Calculated properties

Crystal & Space group & Theory & Bulk modulus [GPa] & measured \\
\hline
alpha-Sn & Fd-3m & GFN1-xTB (tight binding) & 59 & bulk modulus 43 GPa (diamond cubic (alpha)) \\